How well do first-principles methods describe RbLiCrO4 (P31c)?

### Lattice constant c
| source | value | notes |
|---|---|---|
| HSE06 | 9.204 Å | calculated |
| r2SCAN | 9.182 Å | calculated |
| expt. | 9.175 Å | single crystal, 293 K, single-crystal X-ray diffraction |

### Lattice constant a
| source | value | notes |
|---|---|---|
| HSE06 | 5.422 Å | calculated |
| r2SCAN | 5.362 Å | calculated |
| expt. | 5.402 Å | single crystal, 293 K, single-crystal X-ray diffraction |